| compound | symmetry | case | measured | functional | remark | result |
|---|---|---|---|---|---|---|
| orthorhombic Cs₂AgAuTiS₄ | C222 | under 2 GPa pressure | - | DFT-LDA | - | mean atomic volume 24 Å³ per atom |
| tetragonal NbPdAl | I4mm | lattice fixed to that of NbPdGa | - | r²SCAN | - | basal-plane resistivity due to electron-phonon scattering at 300 K 11.86 uOhm cm; phonon-induced electrical resistivity in the c direction at 300 K 14.28 uOhm cm; electron-phonon coupling constant λ 0.204; electronic mean free path ℓ at 300 K 15.64 nm |
| 3R-indium(II) selenide | - | under biaxial strain of -1.2% in the (0001) plane | - | PET-OMat-S+D3(BJ) (machine-learned potential) | - | mean atomic volume 29 Å³ per atom |
| rhombohedral CaLaAsS | R3m | - | - | PET-OMAD-S (machine-learned potential) | without LO-TO splitting | top zone-centre optical mode 215 cm^-1 |
| cubic Zn₆TiO₈ | Fm3̄m | - | - | DSH | - | computed lowest direct bandgap 4.355 eV |
| hexagonal InGaO3 | P63/mmc | +1.5% shear strain between [0001] and [11-20] | unstrained InGaO3 (β-Ga2O3 type, C2/m): band gap 3.3 eV (approximate) | HSE12 | - | computed band gap 3.8 eV |
| orthorhombic RbCa₂Cl₅ | Immm | +1.2% shear deformation between [010] and [100] | - | DD-r2SCANH+SOC | - | computed lowest direct bandgap 8.069 eV |
| tetragonal ordered GaP₀.₇₅Sb₀.₂₅ | I4̄2m | - | - | AM05 | - | E_form -0.3 eV/atom |
| cubic Y₂AgSn | Fm3̄m | - | - | GGA-PBEsol | - | electrical resistivity at 300 K 86 uOhm cm |
| HfZrSnS6 | Cm | -1% biaxial strain in the (001) plane | - | vdW-DF3-opt1 | - | mean atomic volume 22 Å³ per atom |
| cubic Ni₂SiO₄ (dinickel orthosilicate) | Fd3̄m | under biaxial strain of +0.8% in the (110) plane | unstrained Ni2SiO4 (Fd-3m): volume 9.30 Å³/atom (296 K, diffraction) | GGA-PBEsol | - | mean atomic volume 9 Å³ per atom |
| tetragonal Ti₃Ni₂Ga | P4/mmm | - | - | HSE | - | mean atomic volume 14 Å³ per atom |